Simulation summary

[PBEsol] K2AuGaH6 [Fm-3m, No. 225], pressure: 3 GPa: volume = 11.1 Å³ per atom
[LDA] 2H-AgInO2 [P63/mmc]: volume = 14.3 Å³ per atom [experimental value: AgInO2 (R-3m): volume 14.63 Å³/atom (diffraction)]